## ZnBa2Si2O7 (C2/c)
revPBE results
formation energy per atom: -2.6 eV per atom

## K2Si2O5 (Cc)
RPBE results
remark: it relaxed far from the starting structure
formation energy per atom: -2.4 eV per atom
expt.: formation enthalpy = -2508.7 kJ/mol (monoclinic, 298 K)

## BiTeI (P3m1)
HSE06, corrected for spin-orbit coupling results
theoretical E_g (direct): 0.73 eV
expt.: BiTeI (P-3m1): band gap = 0.38 eV

## YAlO3 (Pnma)
revPBE results
total (electronic + ionic) dielectric constant: 19
expt.: static permittivity = 16 (298 K)

## RbAuCl4 (C2/c)
r2SCAN+D4 results
a-axis length: 12.385 Å
b-axis length: 5.829 Å
unit-cell edge length c: 9.930 Å
unit-cell angle β: 101.52 °
expt.: b = 5.902 Å (crystal structure determination, on the paper's own axes)

## OsCa3LiO6 (R-3c)
DFT (PBEsol) results
a-axis length: 9.187 Å
unit-cell edge length c: 10.692 Å
expt.: a = 9.274, c = 10.78 Å (290 K, diffraction)

## Ag2WO4 (Pnn2)
RPBE results
formation energy per atom: -1.2 eV per atom
expt.: Ag2WO4 (phase not stated): formation enthalpy = -221.2 kcal/mol (298 K)

## Ga4BaSe7 (Pc)
B3LYP results
a-axis length: 7.833 Å
b-axis length: 6.765 Å
unit-cell edge length c: 15.317 Å
unit-cell angle β: 120.65 °
expt.: a = 7.625, b = 6.511, c = 14.702 Å (X-ray diffraction, on the paper's own axes)

## wulfenite (PbMoO4) (I41/a)
DFT (PBEsol) results
isotropic shear modulus: 26.1 GPa
isotropic Young's modulus: 70.2 GPa
Poisson's ratio of a randomly oriented polycrystal: 0.343
C11: 113 GPa
C12: 69.5 GPa
C13: 54.0 GPa
expt.: shear modulus = 24.5 GPa (wulfenite, single crystal, 298 K, isotropic average), Young's modulus = 66 GPa, Poisson's ratio = 0.348 (298 K, Hill average from single-crystal elastic constants, ultrasonic pulse), C11 = 108 GPa (single crystal, 293 K), C12 = 63.2 GPa (experiment of Gabrielyan 1975), C13 = 51 GPa (wulfenite, single crystal, 298 K)

## Tl2Hg3S4 (C2/c), on the r2SCAN+rVV10 structure
r2SCANh results
theoretical energy band gap: 2.3 eV
expt.: optical gap = 2.05 eV (at an unstated temperature)

## red bronze Mo3KO9 (C2/m)
optB88-vdW results
total magnetic moment per atom: 0.0 Bohr magnetons per atom

## brucite Mg(OH)2 (P-3m1)
revPBE+D3 results
isotropic shear modulus: 45.5 GPa
isotropic Young's modulus: 108 GPa
Poisson's ratio of a randomly oriented polycrystal: 0.190
C11: 163 GPa
C12: 44.1 GPa
C13: 15.3 GPa
expt.: shear modulus = 33.4 GPa (Brillouin elastic constants), C11 = 156.7 GPa (brucite, trigonal, single crystal, 300 K, Brillouin scattering), C12 = 44.4 GPa (brucite (CdI2-type, trigonal), single crystal, 300 K, Brillouin spectroscopy), C13 = 12 GPa (brucite, trigonal, single crystal, 300 K, Brillouin scattering)

## AlNb4C3 MAX phase
DFT (LDA) results
bulk modulus K: 239 GPa

## Pb3Bi(PO4)3 (Cc)
MS2 results
mean atomic volume: 15 Å³/atom

## diopside (CaMgSi2O6) (C2/c)
HSE06+D3 results
total (electronic + ionic) dielectric constant: 8
expt.: static permittivity = 10 (diopside)

## GaCd2AgS4 (Pmn21), structure relaxed at the r²SCAN level
B3LYP results
theoretical E_g (direct): 2.47 eV
expt.: band gap = 2.28 eV (single crystal, 297 K, optical absorption edge)